Computed values

tungsten disulfide in No. 194 by HSE06@PBE -> calculated band gap 1.34 eV; vs observed: band gap 1.4 eV (2H, bulk, indirect)
Sb2Se2Te, neutral Se vacancy (3-fold site) in a sheet, under +1.5% of biaxial strain in its plane, 35-atom cell by revPBE (remark: doubtful) -> electron affinity 4.02 eV
ordered Ge₀.₅Si₀.₅O₂ in No. 9 by PBEsol -> calculated smallest direct gap 4.179 eV
Ti₄Zr₄N₅ in No. 115 by PBEsol -> density of states within about 0.4 eV of the Fermi level 0.579 states/eV per atom
karrooite (magnesium dititanate) in No. 63, (001)-oriented surface, 10.1 Å film by RPBE -> ionization energy 5.70 eV
Pd in Fm-3m by PBEsol -> bulk modulus 207 GPa; vs observed: bulk modulus 180.8 GPa (298 K, isothermal)
Cu2Sb-type manganese aluminum germanide(100) surface, 9.6 Å film by r2SCAN -> calculated band gap 0.00 eV; vs observed: bulk MnAlGe (P4/nmm): band gap 0 eV (metallic, no gap)
cubic Laves phase W₂Hf, neutral oxygen interstitial defect (Oᵢ), 24-atom cell, Hf-rich by r2SCAN (remark: doubtful: it includes the strain energy of another functional's geometry) -> formation energy -2.17 eV
Ni₉Fe₂Mn in No. 164 by MEAM (force field) -> elastic constant C44 73.51 GPa, Poisson's ratio (Hill average) 0.303, longitudinal speed of sound in a polycrystal 5.841 km/s, transverse speed of sound in a polycrystal 3.106 km/s, elastic Debye temperature 461.0 K
Al2InGa3N6 in C2/m by PBE -> formation energy -0.24 eV per atom
cubic barium fluoride(111) surface, 14.4 Å film by PBE -> surface energy 0.28 J/m²; vs observed: surface energy 0.28 J/m² ((111) face, extrapolated to 0 K, cleavage or contact angle)
Sn₃CuAu₂ in No. 167 by PET-OMAD-S (machine-learned potential) -> shear modulus (Hill average) 24.98 GPa, Young's modulus (Hill average) 68.28 GPa, elastic constant C11 111.4 GPa, elastic constant C12 77.56 GPa, elastic constant C13 60.02 GPa, elastic constant C33 153.2 GPa
MgSb₂(010) surface in No. 11, 4.0 Å film by PBEsol -> surface energy 0.48 J/m²
PtMo3Te2Se6 in Pm by rVV10 -> volume 23.1 Å³ per atom
WSSe in No. 156, substitutional arsenic impurity at the sulfur site (AsS) (site 2 of 4), 1 in 12 by r2SCAN+rVV10 -> calculated widest gap near the Fermi level 0.622 eV, calculated gap between filled and empty levels 0.000 eV; vs observed: WSSe (P3m1): optical gap 1.9 eV (film, 1 layer, 0 K, photoluminescence)
Ga₂Al₂PAs₃ in No. 38 by GFN1-xTB (tight binding) -> energy of mixing from Ga4PAs3 and Al4PAs3 in the Amm2 structure -34.82 meV/atom
FeCo in No. 164, substitutional nickel impurity at the cobalt site (NiCo), under +1.5% of biaxial strain in the (0001) plane, 25% Ni by PBEsol (remark: not the ground state; doubtful: the cell may not be fully relaxed) -> net spin moment of the cell 4.662 μB, largest spin moment on one atom 1.371 μB
2H-TaS2 in P63/mmc, neutral Ta vacancy, 24-atom cell, S-rich by MACE-MPA-0 (machine-learned potential) (remark: doubtful: it includes the strain energy of another functional's geometry) -> formation energy 1.98 eV
ordered Ge₁.₅Sn₁.₅N₄ in No. 5, neutral nitrogen vacancy (VN) (site 2 of 4), 28-atom cell, from the pure elements by PBEsol -> formation energy 1.30 eV
AlMnVB₂(010) surface in No. 38, 7.3 Å film by PBEsol (remark: doubtful) -> density of states within about 0.2 eV of the Fermi level 0.868 states/eV per atom
In2GaAl3SbAs5 in Cm by HSE06@PBE -> calculated band gap 1.18 eV
Sn₂K₂O₃ in No. 199, neutral potassium self-interstitial (Kᵢ), 28-atom cell, from the pure elements by SevenNet-0 (machine-learned potential) -> formation energy 1.52 eV
Nb₂TaHf₃N₆ in No. 156 by LDA -> formation energy -1.76 eV per atom
AlInCdO₄(11-20) surface in No. 160, 6.7 Å film by PBE -> surface energy 0.74 J/m²